Crystal, Symmetry, System, Functional, Remark, Result, measured
InCdTlCl6, P312, -, HSE06 hybrid DFT, -, volume per atom 31.4 A^3/atom, -
Cu2V2C, R-3m, on the lattice of V2Pd2C, GGA-PBEsol, -, electron-phonon resistivity at 300 K 51.9 uOhm cm, -
CdLi2SiSe4, I-4, -, PET-OMat-S+D3(BJ) (machine-learned potential), -, VRH shear modulus G 15.07 GPa; E_Hill 40.02 GPa; stiffness matrix element C11 51.94 GPa; stiffness matrix element C12 28.77 GPa; stiffness matrix element C13 33.59 GPa; stiffness matrix element C33 53.03 GPa, -
Bi2HgAgAs2, Pm, -, r2SCAN meta-GGA, -, softest optical mode frequency at q = 0 (negative if unstable) 43.39 cm⁻¹, -
SC16 GaAs, Pa-3, -, BEEF-vdW, -, softest optical mode frequency at q = 0 (negative if unstable) 71.27 cm⁻¹, -
AgCNS, Pnnm, +1.5% biaxial strain in the (001) plane, DD-RSH-CAM, -, computed band gap E_g 4.95 eV, "AgCNS (C2/c): band gap 3.4 eV (powder, nanostructure, diffuse reflectance)"
Zn4MgSe2Te3, I-4m2, "+2.4% uniaxial strain along [001], other dimensions held", HSE06 hybrid DFT, -, computed minimum direct band gap 1.958 eV; E(ε) − E(0) 3.289 meV per atom; σ_uniaxial (tensile > 0) 1.595 GPa, -
Sn3Si7, I-4m2, +3% uniaxial strain along [110], GGA-PBEsol, -, volume per atom 24.0 A^3/atom, -
CoMn, Pmma, +1% biaxial strain in the (001) plane, optB88-vdW, -, volume per atom 10.4 A^3/atom, -
TaTiS3Se, P3m1, on the lattice of HfTaS3Se, rVV10, -, density of states within about 0.2 eV of the Fermi energy 0.525 states/eV per atom, -
Co3ScB2, P6/mmm, +3% uniaxial strain along [11-20], MACE-MPA-0 (machine-learned potential), without LO-TO splitting, top zone-centre optical mode 693 cm⁻¹, -
Zn2Si, Fm-3m, -, MS-B86bl, -, density of states within about 0.2 eV of the Fermi energy 0.213 states/eV per atom; Fermi-surface average of v_F 10.24 10⁵ m/s, -
Cd4PdSr, P-6m2, -, HSE06 hybrid DFT, -, stiffness matrix element C33 103.8 GPa; stiffness matrix element C44 20.80 GPa; polycrystalline Poisson's ratio ν (Hill average) 0.321; polycrystalline P-wave velocity 3.341 km s⁻¹; transverse acoustic velocity v_T in polycrystalline form 1.717 km s⁻¹; Debye temperature Θ_D from the average sound velocity 198.5 K, -
ZnPd2MgSr, I-4m2, -, r2SCAN meta-GGA, -, basal-plane resistivity due to electron-phonon scattering at room temperature 8.659 uOhm cm; phonon-induced electrical resistivity in the c direction at room temperature 12.11 uOhm cm; total EPC strength λ 0.201; conduction-electron mean free path at room temperature 18.09 nm, -
AgCu3Cl4, I-42m, -, HISS, -, electron effective mass m* 0.35 m_0, -
C15 Laves phase Pd2Ba, Fd-3m, -, GGA-PBEsol, doubtful, conduction-electron mean free path at room temperature 23.61 nm, -
Ta2V2WCr, P4mm, -, GGA-PBEsol, -, E_form -0.01 eV/atom, -
ScGaLi2O4, I-4, on the lattice of Li2GaAlO4, HSE06 hybrid DFT, -, softest optical mode frequency at q = 0 (negative if unstable) 221.3 cm⁻¹, -
FeAl, Pm-3m, -, DFT-LDA, -, density of states within about 0.2 eV of the Fermi energy 1.042 states/eV per atom; Fermi-surface average of v_F 3.280 10⁵ m/s; spin polarization near the Fermi level -74.13 %; maximum atom-resolved spin moment 0.749 Bohr magnetons, ordered moment 0 μB (for Fe)
GaPtCa, P63/mmc, -, GGA-PBEsol, -, ρλ along the c-axis 13.44 10⁻¹⁶ Ω m², -
LiNi2, P-3m1, -, HISS, -, computed band gap E_g 0.00 eV, -
Au7Pd, Fm-3m, -, DFT-LDA, -, E_form -0.04 eV/atom, -
Pb2SiC, P3m1, -, r2SCAN meta-GGA, -, density of states within about 0.2 eV of the Fermi energy 0.454 states/eV per atom, -
β′-MoO3, -, -, GGA-PBEsol, -, computed minimum direct band gap 1.343 eV, "MoO3 (orthorhombic alpha-MoO3, Pnma): smallest direct gap 3.2 eV (nanostructure, diffuse reflectance spectroscopy)"
SnPb4Se2Te3, R3m, -4.5% biaxial strain in the (0001) plane, r2SCAN meta-GGA, -, volume per atom 30.7 A^3/atom, -
Bi2CdCaCs2, P-4m2, -, r2SCAN meta-GGA, -, volume per atom 41.7 A^3/atom, -
Ge5SSeTe3, R3m, -, GGA-PBEsol, doubtful: two programs disagree under PBEsol, volume per atom 30.9 A^3/atom, -
two-layer pseudowollastonite (CaSiO3), C2/c, +2.4% uniaxial strain along [001], r2SCAN+D3(BJ)-ATM, -, computed minimum direct band gap 5.427 eV, -
B19 WIr, Pmma, -2.25% biaxial strain in the (010) plane, vdW-DF2, -, softest optical mode frequency at q = 0 (negative if unstable) 90.25 cm⁻¹, -
InSc2N3, P-3m1, -, PET-OMAD-S (machine-learned potential), -, volume per atom 11.6 A^3/atom, -
Cu8Pt3Ni, P-3m1, -, PET-OMat-S (machine-learned potential), -, stiffness matrix element C44 50.62 GPa; polycrystalline Poisson's ratio ν (Hill average) 0.329; polycrystalline P-wave velocity 4.540 km s⁻¹; transverse acoustic velocity v_T in polycrystalline form 2.290 km s⁻¹; Debye temperature Θ_D from the average sound velocity 326.4 K, -
Zn5Se3Te2, Imm2, -, r2SCAN meta-GGA, -, density ρ 5.447 g/cm^3; ⟨d_NN⟩ 2.494 Å; lattice parameter a 4.140 Å; lattice constant b 20.68 Å; length of lattice vector c 5.833 Å; mean bond length between the Zn site and its 4 nearest neighbours 2.534 Å, -